Relaxed structures from a DFT study of Cu on C's site in Si2CN4 (Aea2)

They can include metastable forms and reference structures, such as a clean host or a free molecule. Learned potentials proposed many of the starting structures, and made any amorphous part.

A periodic cell (C23CuN96Si48, charge -2, atomic moments summing to 0.8 μB), relaxed in r2SCAN with forces of up to 0.15 eV/Å left:
168
Lattice="0 -13.9259 0 0 0 -14.5487 10.9346 -6.963 -7.2743" pbc="T T T"
N 10.22 -17.01 -21.065
Si 7.668 -18.108 -19.378
Si 10.366 -16.677 -19.379
Si 8.738 -9.803 -19.434
C 10.864 -13.854 -19.163
N 8.32 -8.189 -19.161
C 8.184 -6.994 -19.158
N 10.561 -15.018 -19.085
N 8.02 -5.801 -19.072
N 7.521 -10.771 -18.663
N 10.244 -10.13 -18.654
N 8.854 -17.107 -18.631
Si 8.714 -16.757 -16.956
Si 7.688 -11.115 -16.988
Si 4.997 -9.755 -17.031
Si 10.421 -9.77 -16.989
N 5.566 -8.16 -16.951
Si 5.975 -4.148 -16.96
C 10.919 -20.873 -16.768
C 5.558 -6.961 -16.822
N 8.309 -15.136 -16.674
C 8.196 -13.937 -16.724
N 8.081 -12.736 -16.708
N 10.815 -8.152 -16.707
N 5.577 -5.764 -16.657
N 3.473 -9.968 -16.251
N 7.496 -17.729 -16.211
N 10.227 -17.104 -16.202
N 6.167 -10.763 -16.25
N 8.902 -10.136 -16.24
N 4.78 -3.146 -16.222
Si 5.997 -11.093 -14.569
Si 8.75 -9.81 -14.559
Si 3.419 -9.418 -14.585
N 3.684 -7.726 -14.634
Si 7.653 -18.099 -14.54
Si 10.394 -16.779 -14.528
Si 4.954 -16.714 -14.541
C 3.116 -6.675 -14.451
Si 2.189 -4 -14.542
Si 0.773 -10.722 -14.434
N 5.463 -15.12 -14.305
C 5.52 -13.915 -14.325
N 5.603 -12.715 -14.289
N 8.378 -8.187 -14.261
C 8.2 -6.995 -14.308
N 8.027 -5.803 -14.296
N 10.767 -15.151 -14.231
N 2.585 -5.614 -14.233
Cu 0.432 -13.651 -13.966
N 6.136 -17.741 -13.796
N 8.879 -17.146 -13.78
N 7.538 -10.796 -13.836
N 10.268 -10.173 -13.818
N 4.832 -10.094 -13.824
N 0.673 -3.695 -13.823
N 3.425 -3.041 -13.796
N 2.058 -9.824 -13.713
N 1.256 -12.109 -13.61
Si 2.069 -11.176 -12.328
Si 7.668 -11.162 -12.16
Si 0.543 -4.085 -12.168
Si 8.728 -16.809 -12.099
Si 4.906 -9.845 -12.124
Si 10.409 -9.825 -12.136
Si 5.985 -4.2 -12.121
Si 3.286 -2.725 -12.102
C 8.192 -13.993 -11.898
N 8.042 -12.798 -11.921
N 10.768 -8.19 -11.878
C 5.46 -7.026 -11.866
N 5.619 -5.827 -11.879
N 0.206 -5.718 -11.898
N 8.344 -15.187 -11.819
N 3.032 -15.044 -11.756
N 5.304 -8.216 -11.79
C 2.796 -13.851 -11.642
N 2.599 -12.68 -11.452
N 7.513 -17.79 -11.371
N 10.248 -17.153 -11.351
N 6.159 -10.812 -11.408
N 3.413 -10.242 -11.425
N 8.897 -10.219 -11.413
N 2.051 -3.721 -11.394
N 4.793 -3.212 -11.372
N 0.677 -10.609 -11.349
Si 3.241 -9.866 -9.78
Si 7.68 -18.142 -9.69
Si 4.948 -16.801 -9.697
Si 10.404 -16.765 -9.674
Si 5.987 -11.163 -9.732
Si 0.519 -11.083 -9.734
Si 8.719 -9.839 -9.737
Si 2.206 -4.177 -9.744
N 8.248 -8.223 -9.613
C 5.485 -13.991 -9.458
N 5.658 -12.799 -9.459
N 0.078 -12.708 -9.476
N 2.893 -8.21 -9.505
C 2.724 -7.018 -9.549
C 8.169 -7.028 -9.513
N 2.558 -5.818 -9.531
N 5.319 -15.184 -9.387
N 10.686 -15.108 -9.444
N 8.05 -5.831 -9.394
N 7.497 -10.799 -8.978
N 4.754 -10.215 -8.982
N 10.214 -10.198 -8.98
N 0.699 -3.802 -8.97
N 3.434 -3.247 -8.953
N 6.161 -17.774 -8.944
N 8.889 -17.16 -8.949
N 2.019 -10.764 -8.943
Si 8.713 -16.783 -7.276
Si 7.667 -11.151 -7.3
Si 2.184 -11.137 -7.287
Si 4.919 -9.839 -7.315
Si 10.355 -9.661 -7.307
Si 0.549 -4.171 -7.297
Si 6.006 -4.202 -7.267
Si 3.278 -2.859 -7.29
N 10.433 -8.029 -7.232
N 8.179 -15.187 -7.086
C 2.734 -13.96 -7.061
C 8.101 -13.985 -7.089
N 5.291 -8.208 -7.068
C 5.454 -7.015 -7.06
N 2.912 -15.153 -7.043
N 2.561 -12.767 -7.014
N 7.996 -12.786 -7.038
C 0.006 -6.996 -7.029
N 0.181 -5.802 -7.035
N 5.604 -5.82 -6.989
N 6.141 -10.794 -6.555
N 7.516 -17.777 -6.512
N 0.68 -10.785 -6.505
N 3.41 -10.178 -6.539
N 8.875 -10.223 -6.532
N 2.056 -3.811 -6.531
N 4.787 -3.221 -6.531
Si 4.944 -16.77 -4.86
Si 6.013 -11.137 -4.877
Si 3.276 -9.799 -4.868
Si 0.552 -11.135 -4.819
Si 2.22 -4.148 -4.848
N 5.348 -15.151 -4.622
C 5.499 -13.955 -4.637
N 5.654 -12.762 -4.591
N 2.947 -8.155 -4.629
C 2.789 -6.961 -4.636
N 2.643 -5.764 -4.587
C 0.028 -0.037 -4.6
N 0.228 -12.774 -4.548
N 6.139 -17.746 -4.094
N 2.052 -10.716 -4.077
N 4.789 -10.181 -4.135
N 0.701 -3.815 -4.11
N 3.42 -3.149 -4.107
Si 2.258 -11.008 -2.376
Si 0.543 -4.138 -2.416
Si 3.274 -2.743 -2.434
N 2.977 -15.022 -2.212
C 2.837 -13.822 -2.202
N 2.73 -12.622 -2.159
C 0.024 -6.97 -2.188
N 0.3 -5.796 -2.161
N 2.043 -3.68 -1.683
N 0.738 -10.678 -1.629

A periodic cell (C23CuN96Si48, atomic moments summing to 2.2 μB), relaxed in r2SCAN with forces of up to 0.14 eV/Å left:
168
Lattice="0 -13.9259 0 0 0 -14.5487 10.9346 -6.963 -7.2743" pbc="T T T"
N 10.822 -8.634 -21.211
N 10.192 -16.847 -21.083
Si 7.644 -18.221 -19.384
Si 10.318 -16.693 -19.371
Si 8.746 -9.936 -19.442
N 8.371 -8.294 -19.288
C 8.173 -7.11 -19.202
N 7.97 -5.925 -19.066
N 10.524 -15.071 -18.955
N 7.5 -10.837 -18.651
N 10.248 -10.296 -18.668
N 8.849 -17.226 -18.647
Si 8.685 -16.824 -16.977
Si 7.68 -11.175 -16.974
Si 4.983 -9.793 -17.01
Si 10.406 -9.824 -17.017
Si 5.954 -4.177 -16.958
N 10.716 -8.165 -16.855
N 5.447 -8.183 -16.79
N 8.264 -15.204 -16.735
C 8.157 -14.003 -16.741
N 8.045 -12.801 -16.687
C 5.473 -6.978 -16.747
N 5.503 -5.777 -16.64
N 7.483 -17.796 -16.218
N 10.212 -17.157 -16.238
N 6.167 -10.785 -16.232
N 8.909 -10.202 -16.238
N 3.463 -10.089 -16.248
N 4.785 -3.132 -16.225
Si 10.369 -16.758 -14.571
Si 8.759 -9.813 -14.567
Si 3.358 -9.649 -14.591
Si 2.294 -4.086 -14.563
Si 7.631 -18.114 -14.536
Si 4.948 -16.688 -14.549
Si 6.013 -11.091 -14.546
Si 0.554 -10.751 -14.544
C 10.933 -13.932 -14.355
N 3.104 -8.005 -14.401
C 3.026 -6.807 -14.42
N 2.993 -5.604 -14.387
N 5.428 -15.092 -14.302
N 10.707 -15.117 -14.338
C 5.504 -13.89 -14.299
N 8.4 -8.18 -14.338
C 8.181 -6.996 -14.306
N 5.582 -12.689 -14.229
N 7.961 -5.812 -14.212
N 0.255 -12.328 -14.073
N 6.12 -17.71 -13.798
N 8.863 -17.141 -13.815
Cu 0.354 -13.983 -13.759
N 7.539 -10.769 -13.806
N 2.064 -10.44 -13.797
N 10.268 -10.16 -13.803
N 4.826 -10.079 -13.81
N 0.741 -4.088 -13.808
N 3.402 -2.998 -13.794
Si 2.194 -10.962 -12.166
Si 8.697 -16.766 -12.146
Si 7.676 -11.121 -12.127
Si 10.413 -9.788 -12.127
Si 4.96 -9.737 -12.129
Si 0.62 -4.229 -12.093
Si 5.97 -4.121 -12.12
Si 3.294 -2.689 -12.104
N 2.573 -12.612 -12.041
C 10.931 -20.883 -11.889
N 8.265 -15.149 -11.914
C 8.152 -13.949 -11.904
C 2.781 -13.795 -11.926
N 10.766 -8.152 -11.867
C 5.446 -6.923 -11.867
N 2.98 -14.979 -11.78
N 8.031 -12.75 -11.835
N 5.368 -8.125 -11.84
N 5.521 -5.721 -11.827
C 0.013 -6.981 -11.715
N 0.44 -5.854 -11.672
N 7.506 -17.758 -11.382
N 10.222 -17.085 -11.394
N 6.155 -10.735 -11.398
N 0.684 -10.64 -11.398
N 8.901 -10.165 -11.373
N 3.436 -10.067 -11.373
N 2.085 -3.679 -11.369
N 4.806 -3.095 -11.368
Si 7.655 -18.159 -9.714
Si 4.981 -16.719 -9.681
Si 10.323 -16.684 -9.727
Si 0.531 -11.097 -9.739
Si 5.955 -11.103 -9.734
Si 8.743 -9.87 -9.682
Si 3.253 -9.724 -9.697
Si 2.253 -4.078 -9.697
N 0.231 -12.756 -9.568
C 0.005 -0.016 -9.593
N 10.417 -15.013 -9.47
C 5.461 -13.918 -9.474
C 10.922 -13.915 -9.493
N 5.487 -12.713 -9.524
C 2.781 -6.896 -9.464
N 7.968 -5.878 -9.487
N 2.689 -5.694 -9.451
N 5.429 -15.119 -9.361
N 2.881 -8.099 -9.416
C 8.22 -7.057 -9.444
N 8.472 -8.234 -9.344
N 6.152 -17.762 -8.952
N 7.474 -10.806 -8.973
N 2.03 -10.705 -8.967
N 4.767 -10.113 -8.959
N 0.725 -3.755 -8.956
N 8.879 -17.218 -8.947
N 10.222 -10.361 -8.942
N 3.451 -3.099 -8.941
Si 8.639 -16.817 -7.287
Si 7.58 -11.247 -7.315
Si 2.176 -11.084 -7.292
Si 4.926 -9.806 -7.273
Si 5.983 -4.209 -7.277
Si 0.566 -4.143 -7.286
Si 3.302 -2.782 -7.258
Si 10.389 -10.132 -7.25
N 7.961 -15.292 -7.093
C 7.918 -14.091 -7.141
N 7.83 -12.894 -7.137
N 2.541 -12.714 -7.054
C 2.754 -13.899 -7.026
N 5.359 -8.208 -6.957
C 5.43 -7.006 -7.029
N 0.225 -5.783 -7.047
N 5.495 -5.804 -7.035
N 2.969 -15.083 -6.936
N 7.528 -17.903 -6.524
N 6.107 -10.823 -6.54
N 0.666 -10.735 -6.531
N 8.869 -10.449 -6.528
N 3.396 -10.122 -6.538
N 2.072 -3.755 -6.533
N 4.815 -3.184 -6.523
Si 5.978 -11.159 -4.857
Si 0.52 -11.092 -4.853
Si 3.265 -9.767 -4.859
Si 2.234 -4.121 -4.861
Si 4.97 -16.774 -4.845
N 5.419 -15.174 -4.553
C 5.49 -13.972 -4.592
N 5.564 -12.769 -4.565
N 0.16 -12.724 -4.58
N 2.916 -8.137 -4.569
C 2.782 -6.938 -4.624
N 2.655 -5.74 -4.62
N 6.132 -17.806 -4.097
N 2.036 -10.717 -4.107
N 4.781 -10.161 -4.125
N 0.711 -3.788 -4.111
N 3.43 -3.13 -4.107
Si 2.189 -11.012 -2.418
Si 0.608 -4.183 -2.441
Si 3.284 -2.727 -2.438
N 2.972 -15.006 -2.21
C 2.713 -13.828 -2.181
N 0.49 -5.854 -2.186
N 2.453 -12.652 -2.09
N 0.716 -10.493 -1.68
N 2.06 -3.667 -1.669

A periodic cell (C11CuN48Si24, charge -1, atomic moments summing to 1.5 μB), relaxed in r2SCAN with forces of up to 0.31 eV/Å left:
84
Lattice="10.9346 0 0 5.4673 -6.963 -7.2743 5.4673 6.963 -7.2743" pbc="T T T"
C 16.402 -0.012 -14.338
Cu 10.968 0.061 -13.922
N 19.326 -1.238 -11.877
N 13.897 -1.146 -11.867
C 13.673 0.036 -11.916
C 19.127 -0.048 -11.893
N 13.464 1.224 -11.896
N 18.912 1.138 -11.839
Si 7.646 -4.12 -9.7
Si 13.173 -4.144 -9.709
Si 10.426 -2.86 -9.732
Si 15.849 -2.779 -9.735
Si 11.443 2.82 -9.735
Si 16.94 2.826 -9.712
Si 14.203 4.133 -9.691
Si 8.71 4.157 -9.711
C 10.933 -0.018 -9.552
N 10.766 -1.213 -9.528
N 16.084 -1.132 -9.518
C 16.375 0.031 -9.502
N 11.097 1.177 -9.518
N 16.657 1.197 -9.425
N 11.654 -3.793 -8.953
N 17.12 -3.612 -8.961
N 8.921 -3.212 -8.965
N 14.36 -3.159 -8.956
N 7.504 3.197 -8.953
N 12.954 3.173 -8.972
N 10.222 3.77 -8.961
N 15.697 3.717 -8.941
Si 11.494 -4.158 -7.281
Si 5.909 -3.936 -7.275
Si 8.756 -2.835 -7.295
Si 14.17 -2.77 -7.285
Si 7.705 2.744 -7.303
Si 13.096 2.796 -7.298
Si 10.377 4.134 -7.288
N 8.388 1.201 -7.196
Si 15.927 3.948 -7.227
N 16.003 -5.32 -7.052
N 13.467 -1.235 -7.137
C 8.382 -0.004 -7.142
C 13.478 -0.03 -7.117
N 11.103 -5.783 -7.034
N 8.408 -1.203 -7.038
N 13.454 1.171 -7.04
N 10.764 5.758 -7.036
N 6.153 2.792 -6.552
N 5.605 5.342 -6.625
N 13.014 -3.826 -6.532
N 7.489 -3.715 -6.548
N 10.262 -3.202 -6.531
N 15.727 -2.777 -6.532
N 11.591 3.167 -6.536
N 14.348 3.684 -6.546
N 8.852 3.801 -6.542
Si 13.137 -4.19 -4.86
Si 7.635 -4.109 -4.888
Si 10.397 -2.832 -4.856
Si 11.463 2.817 -4.855
Si 14.231 4.097 -4.887
Si 8.729 4.181 -4.874
Si 4.896 -2.737 -4.825
Si 6.043 2.738 -4.833
N 10.771 -1.201 -4.61
C 10.923 -0.005 -4.629
N 11.073 1.191 -4.595
C 5.487 -0.01 -4.352
N 5.177 -1.17 -4.279
N 5.801 1.15 -4.319
N 11.619 -3.796 -4.116
N 6.13 -3.738 -4.127
N 3.399 -3.208 -4.106
N 8.877 -3.175 -4.107
N 7.532 3.215 -4.106
N 12.987 3.159 -4.117
N 4.783 3.685 -4.113
N 10.244 3.795 -4.129
N 2.88 -1.176 -2.188
N 8.369 -1.201 -2.154
C 2.661 0.01 -2.183
C 8.243 -0.001 -2.2
N 8.101 1.195 -2.208
N 2.44 1.195 -2.13

A periodic cell (C11CuN48Si24, charge -1, atomic moments summing to 1.5 μB), relaxed in r2SCAN with forces of up to 0.15 eV/Å left:
84
Lattice="10.9346 0 0 5.4673 -6.963 -7.2743 5.4673 6.963 -7.2743" pbc="T T T"
C 16.425 0.003 -14.333
Cu 10.959 0.002 -13.94
N 19.353 -1.238 -11.942
C 19.175 -0.046 -11.923
C 13.675 0.059 -11.924
N 13.504 1.252 -11.945
N 13.86 -1.131 -11.834
N 18.985 1.142 -11.836
Si 13.188 -4.182 -9.715
Si 7.672 -4.092 -9.694
Si 10.461 -2.844 -9.745
Si 15.849 -2.768 -9.727
Si 11.452 2.842 -9.747
Si 17 2.777 -9.727
Si 14.239 4.095 -9.69
Si 8.732 4.186 -9.713
N 10.829 -1.202 -9.554
C 10.96 -0.002 -9.583
N 11.089 1.198 -9.558
N 15.966 -1.108 -9.459
C 16.426 0.004 -9.488
N 16.885 1.115 -9.459
N 11.676 -3.793 -8.962
N 17.144 -3.572 -8.954
N 8.951 -3.177 -8.977
N 12.961 3.173 -8.977
N 15.704 3.581 -8.953
N 10.241 3.794 -8.96
N 14.388 -3.228 -8.945
N 7.527 3.238 -8.947
Si 11.513 -4.148 -7.285
Si 5.962 -3.875 -7.259
Si 8.813 -2.776 -7.308
Si 14.173 -2.78 -7.294
Si 7.738 2.786 -7.298
Si 13.104 2.781 -7.306
Si 15.954 3.881 -7.258
Si 10.404 4.153 -7.286
N 13.429 -1.261 -7.197
C 13.442 -0.056 -7.156
C 8.474 0.062 -7.163
N 8.482 1.266 -7.203
N 8.504 -1.138 -7.072
N 13.412 1.144 -7.063
N 11.085 -5.762 -7.02
N 10.83 5.768 -7.038
N 5.319 -5.313 -6.824
N 5.67 5.319 -6.835
N 15.733 -2.749 -6.552
N 6.183 2.754 -6.551
N 13.043 -3.854 -6.536
N 7.534 -3.62 -6.546
N 10.307 -3.166 -6.535
N 11.611 3.175 -6.53
N 14.38 3.631 -6.546
N 8.873 3.854 -6.537
Si 13.171 -4.196 -4.862
Si 7.661 -4.076 -4.9
Si 10.437 -2.823 -4.852
Si 14.258 4.089 -4.899
Si 8.744 4.208 -4.863
Si 4.911 -2.725 -4.839
Si 6.075 2.73 -4.838
Si 11.478 2.83 -4.847
N 10.836 -1.197 -4.576
C 10.956 0.004 -4.601
N 11.074 1.206 -4.57
N 5.186 -1.158 -4.286
C 5.491 0.004 -4.335
N 5.796 1.166 -4.278
N 11.645 -3.819 -4.126
N 6.159 -3.703 -4.133
N 3.417 -3.194 -4.109
N 8.911 -3.159 -4.111
N 7.566 3.203 -4.109
N 13.005 3.176 -4.113
N 4.826 3.706 -4.133
N 10.27 3.831 -4.129
N 2.927 -1.142 -2.19
C 2.692 0.041 -2.175
C 8.293 -0.04 -2.176
N 8.077 1.145 -2.213
N 8.503 -1.227 -2.095
N 2.46 1.224 -2.12

A periodic cell (C23CuN96Si48, charge +1), relaxed in r2SCAN:
168
Lattice="0 -13.9259 0 0 0 -14.5487 10.9346 -6.963 -7.2743" pbc="T T T"
N 10.892 -19.505 -21.112
N 10.238 -17.122 -21.076
Cu 10.427 -7.163 -20.715
Si 8.816 -9.752 -19.467
N 8.85 -7.987 -19.536
Si 7.621 -18.055 -19.376
Si 10.393 -16.774 -19.386
C 8.291 -6.911 -19.274
N 10.707 -15.132 -19.186
C 10.919 -13.948 -19.185
N 7.857 -5.82 -19.055
N 7.517 -10.526 -18.661
N 10.277 -10.162 -18.655
N 8.891 -17.162 -18.639
Si 8.731 -16.709 -16.974
Si 7.696 -11.026 -17.008
Si 10.439 -9.771 -16.978
Si 4.946 -9.738 -16.99
Si 5.988 -4.091 -16.961
C 8.229 -13.865 -16.851
N 8.091 -12.666 -16.869
N 8.374 -15.064 -16.8
N 10.818 -8.139 -16.781
N 5.326 -8.112 -16.734
C 5.469 -6.914 -16.746
N 5.621 -5.719 -16.705
N 6.179 -10.702 -16.251
N 7.506 -17.656 -16.22
N 10.247 -17.068 -16.226
N 3.432 -10.108 -16.24
N 8.918 -10.093 -16.233
N 4.773 -3.13 -16.217
Si 7.673 -18.043 -14.551
Si 6.027 -11.083 -14.579
Si 3.295 -9.775 -14.562
Si 8.759 -9.753 -14.551
Si 2.261 -4.15 -14.568
Si 4.945 -16.71 -14.541
Si 10.406 -16.724 -14.543
Si 0.561 -11.104 -14.541
N 5.312 -15.092 -14.252
N 10.78 -15.102 -14.273
C 5.484 -13.9 -14.324
N 5.658 -12.709 -14.335
N 2.9 -8.16 -14.259
N 8.381 -8.131 -14.278
C 2.758 -6.966 -14.305
C 8.215 -6.938 -14.321
N 2.615 -5.769 -14.285
N 8.049 -5.744 -14.31
N 0.312 -1.506 -14.292
N 6.158 -17.692 -13.804
N 8.891 -17.082 -13.796
N 2.072 -10.742 -13.814
N 7.539 -10.734 -13.824
N 4.806 -10.126 -13.819
N 10.272 -10.116 -13.806
N 0.721 -3.859 -13.79
N 3.433 -3.167 -13.793
Si 7.679 -11.112 -12.15
Si 8.736 -16.75 -12.115
Si 2.207 -11.109 -12.131
Si 4.949 -9.781 -12.138
Si 10.42 -9.781 -12.126
Si 0.568 -4.178 -12.091
Si 6.004 -4.146 -12.135
Si 3.281 -2.816 -12.116
C 2.73 -13.932 -11.887
C 8.211 -13.933 -11.889
N 2.556 -12.74 -11.88
N 8.051 -12.738 -11.89
N 5.315 -8.159 -11.852
C 5.468 -6.964 -11.898
N 0.188 -5.798 -11.861
N 5.617 -5.768 -11.883
N 2.885 -15.126 -11.832
N 8.373 -15.126 -11.824
N 10.794 -8.165 -11.828
N 7.52 -17.732 -11.379
N 10.25 -17.128 -11.371
N 6.165 -10.755 -11.398
N 0.706 -10.717 -11.366
N 3.434 -10.152 -11.391
N 8.893 -10.142 -11.395
N 2.075 -3.802 -11.37
N 4.797 -3.173 -11.378
Si 7.665 -18.116 -9.71
Si 10.406 -16.801 -9.695
Si 4.959 -16.746 -9.701
Si 0.532 -11.081 -9.693
Si 5.99 -11.116 -9.726
Si 3.269 -9.781 -9.717
Si 8.74 -9.822 -9.717
Si 2.232 -4.145 -9.688
C 0.011 -13.904 -9.499
C 5.477 -13.932 -9.473
N 0.125 -12.704 -9.452
N 5.602 -12.734 -9.457
N 2.889 -8.158 -9.46
C 2.743 -6.962 -9.466
N 8.018 -5.826 -9.465
N 10.787 -15.184 -9.382
N 5.353 -15.13 -9.425
N 8.468 -8.193 -9.351
C 8.238 -7.01 -9.446
N 2.594 -5.767 -9.414
N 7.509 -10.774 -8.975
N 2.051 -10.742 -8.956
N 10.247 -10.268 -8.989
N 4.786 -10.134 -8.969
N 0.711 -3.778 -8.954
N 3.443 -3.167 -8.952
N 6.163 -17.732 -8.948
N 8.892 -17.166 -8.949
Si 8.706 -16.787 -7.289
Si 7.647 -11.15 -7.304
Si 2.205 -11.094 -7.279
Si 10.414 -9.93 -7.334
Si 4.937 -9.772 -7.294
Si 0.549 -4.132 -7.275
Si 5.982 -4.148 -7.271
Si 3.279 -2.792 -7.282
C 8.171 -13.973 -7.059
N 8.346 -15.166 -7.014
N 2.887 -15.101 -7.023
C 2.737 -13.906 -7.041
N 7.994 -12.782 -7.041
N 2.586 -12.712 -6.999
N 5.336 -8.154 -7.017
C 5.447 -6.955 -7.036
C 0.008 -6.946 -7.029
N 0.17 -5.752 -7
N 5.567 -5.756 -6.986
N 8.908 -10.223 -6.564
N 7.515 -17.766 -6.513
N 0.688 -10.74 -6.53
N 6.157 -10.741 -6.544
N 3.423 -10.119 -6.54
N 2.069 -3.773 -6.538
N 4.799 -3.133 -6.528
Si 4.93 -16.669 -4.854
Si 0.544 -11.113 -4.855
Si 6.023 -11.034 -4.857
Si 3.26 -9.757 -4.865
Si 2.235 -4.128 -4.866
N 5.297 -15.038 -4.603
C 0.032 -13.936 -4.601
C 5.53 -13.854 -4.597
N 0.204 -12.743 -4.585
N 2.873 -8.137 -4.601
C 2.758 -6.937 -4.621
N 2.647 -5.737 -4.577
N 5.779 -12.673 -4.531
N 6.137 -17.645 -4.088
N 2.054 -10.732 -4.104
N 4.779 -10.104 -4.117
N 0.704 -3.808 -4.127
N 3.42 -3.124 -4.108
Si 0.576 -4.213 -2.468
Si 2.23 -11.106 -2.434
Si 3.258 -2.79 -2.428
C 2.748 -13.912 -2.178
C 0.044 -7.034 -2.191
N 0.244 -5.845 -2.203
N 2.859 -15.109 -2.145
N 2.647 -12.71 -2.149
N 0.696 -10.811 -1.674
N 2.065 -3.806 -1.69

A periodic cell (C11CuN48Si24, charge +1), relaxed in r2SCAN with forces of up to 0.14 eV/Å left:
84
Lattice="10.9346 0 0 5.4673 -6.963 -7.2743 5.4673 6.963 -7.2743" pbc="T T T"
C 16.401 0.014 -14.348
Cu 10.988 -0.018 -13.942
N 19.282 -1.272 -12.082
C 19.136 -0.08 -11.974
C 13.686 0.097 -11.957
N 13.569 1.294 -12.048
N 13.782 -1.102 -11.83
N 19.009 1.115 -11.833
Si 10.458 -2.818 -9.758
Si 11.425 2.836 -9.753
Si 13.159 -4.181 -9.731
Si 7.677 -4.086 -9.693
Si 15.817 -2.735 -9.73
Si 17.001 2.776 -9.729
Si 14.201 4.115 -9.687
Si 8.729 4.209 -9.737
N 10.875 -1.194 -9.562
C 10.937 0.011 -9.581
N 10.996 1.216 -9.553
N 15.944 -1.088 -9.41
C 16.41 0.022 -9.437
N 16.873 1.132 -9.389
N 11.648 -3.803 -8.978
N 17.132 -3.555 -8.972
N 14.365 -3.237 -8.956
N 8.945 -3.138 -8.986
N 12.94 3.155 -8.986
N 7.514 3.284 -8.956
N 15.687 3.594 -8.967
N 10.236 3.828 -8.978
Si 11.476 -4.167 -7.298
Si 6.078 -3.782 -7.301
Si 14.148 -2.865 -7.298
Si 8.866 -2.699 -7.323
Si 13.007 2.709 -7.326
Si 7.745 2.879 -7.308
Si 15.81 3.77 -7.288
Si 10.405 4.191 -7.298
N 13.205 1.056 -7.161
N 8.62 -1.056 -7.128
C 13.437 -0.12 -7.111
C 8.449 0.132 -7.132
N 8.326 1.326 -7.081
N 10.956 -5.745 -7.045
N 13.618 -1.304 -7.002
N 10.908 5.774 -7.039
N 5.767 -5.387 -6.871
N 5.241 5.35 -6.814
N 13.021 -3.925 -6.551
N 7.56 -3.487 -6.527
N 10.327 -3.127 -6.534
N 15.696 -3.01 -6.539
N 6.191 2.97 -6.54
N 11.557 3.159 -6.531
N 14.323 3.472 -6.525
N 8.86 3.944 -6.55
Si 13.152 -4.227 -4.862
Si 7.696 -4.032 -4.893
Si 14.197 4.045 -4.901
Si 8.726 4.246 -4.861
Si 4.907 -2.779 -4.836
Si 10.452 -2.796 -4.846
Si 6.049 2.774 -4.827
Si 11.427 2.829 -4.843
C 10.939 0.017 -4.565
N 5.257 -1.177 -4.5
N 10.88 -1.19 -4.534
C 5.481 0.002 -4.508
N 10.998 1.223 -4.529
N 5.707 1.181 -4.438
N 4.791 3.749 -4.152
N 11.632 -3.84 -4.126
N 6.163 -3.743 -4.147
N 3.407 -3.206 -4.123
N 8.913 -3.111 -4.1
N 12.969 3.144 -4.103
N 7.547 3.216 -4.121
N 10.249 3.876 -4.127
N 2.927 -1.105 -2.272
C 8.261 -0.04 -2.162
C 2.686 0.071 -2.181
N 8.05 1.143 -2.239
N 8.484 -1.221 -2.02
N 2.428 1.244 -2.025
